Calculated properties

## orthorhombic NbO10TaV2 (Amm2, No. 38)
PBEsol+U results
lowest optical phonon at the zone centre (negative if imaginary): -53.25 cm⁻¹
mean electronic relative permittivity: 5.292
long-wavelength refractive index (mean over directions): 2.300

## K3HCl2 (P-3m1)
HSE06+BSE results
binding energy of the lowest direct exciton: 1.637 eV
energy of the lowest bright exciton: 3.641 eV
refractive index at 589 nm with excitons: 1.779

## wurtzite ZnTe (P63mc), -1.2% biaxial strain in the (10-10) plane
r²SCAN results
volume: 28.2 Å³/atom
experiment: unstrained ZnTe (P63mc): volume 27.59 Å³/atom (diffraction)

## Cu2ScAlS4 (I-42m)
r²SCAN results
calculated band gap: 1.66 eV

## monoclinic Cs3LaS6Sc2 (Cm, No. 8)
r²SCAN results
remark: without LO-TO splitting
top optical phonon: 289 cm-1

## tetragonal As2BGa (P-4m2, No. 115), pressurized to 6 GPa
TASK results
calculated band gap: 1.02 eV

## monoclinic Cd3MgTi8 (C2/m, No. 12)
PET-MAD-S 1.6 (machine-learned potential) results
shear modulus (Hill average): 40.02 GPa
Young's modulus (Hill average): 104.8 GPa
highest zone-centre vibration of the computed cell: 289.0 cm⁻¹
energy of mixing from Ti2Mg and Ti2Cd in the I4/mmm structure: -14.98 meV/atom
Poisson's ratio (Hill average): 0.309
longitudinal speed of sound in a polycrystal: 5.065 km/s

## In2BN2P (Imm2)
LAK results
calculated band gap: 0.57 eV

## zinc blende CdS, +2.4% [111] uniaxial strain, lateral dimensions fixed
TASK results
calculated smallest direct gap: 2.519 eV
experiment: unstrained CdS (sphalerite, F-43m): band gap 2.42 eV (298 K)

## In4HgSeTe2 (P2/m)
GGA-PBEsol results
lowest optical phonon at the zone centre (negative if imaginary): 28.11 cm⁻¹

## cubic FeInMn2 (F-43m, No. 216), in the Mn2FeAl lattice
LDA results
net moment: 1.56 μB/atom

## hexagonal Al3CoSc3Si2 (P-62m, No. 189)
r2SCAN+rVV10 results
density of states within about 0.2 eV of the Fermi level: 0.313 states/eV per atom